Calculations on Bi2O2Se (space group I4/mmm) (-0.8% uniaxial strain along [100]) with DFT (PBEsol) yield an electron effective mass of 0.16 m0. When unstrained Bi2O2Se (body-centred tetragonal, I4/mmm) is measured, the electron mass is 0.14 m_e (single crystal, in the basal plane, 10 K, ARPES). With DFT-LDA, we obtain for AgBr6CuIr (space group R3, #146) (remark: doubtful: the smearing may have much effect on the result) a spin polarization near EF of -18.66 % and a highest spin moment of any atom of 0.195 Bohr magnetons. With HSE06+D3, we obtain for C5H13Cl3N2Mn (space group P21) a highest spin moment of any atom of 4.511 Bohr magnetons. With r2SCAN meta-GGA, we obtain for NaAgRuCl6 (space group P312) a cell volume per atom of 24 A^3/atom. With r2SCAN+D4, we obtain for Mg4RbSb3 (space group P4/mmm, #123) a hole conductivity effective mass (directional harmonic mean) of 0.555 m0. With DFT (PBEsol), we obtain for La3YIn4 (space group P4/mmm) an average DOS within approximately ±0.2 eV of the Fermi level of 0.555 states/eV per atom. With r2SCAN meta-GGA, we obtain for Te4Ti2V (space group P-1, #2) (+0.8% (001) biaxial strain) an average DOS within approximately ±0.4 eV of the Fermi level of 0.423 states/eV per atom, a spin polarization near EF of 73.50 % and a highest spin moment of any atom of 2.528 Bohr magnetons. Calculations on CoNi2Si3Ti3 (space group P3m1, #156) with DFT (PBEsol) yield an E_f of -0.4 eV/atom.